Simulation summary

AlGaInSb3 (Cc); PET-MAD-S 1.6 (machine-learned potential); cell volume per atom 31.0 Å³/atom
TaSe2 (tantalum diselenide) (R-3m), (0001) in-plane biaxial strain of +3%; rVV10; cell volume per atom 24.2 Å³/atom [measured: unstrained TaSe2 (P63/mmc): volume 21.67 Å³/atom (diffraction)]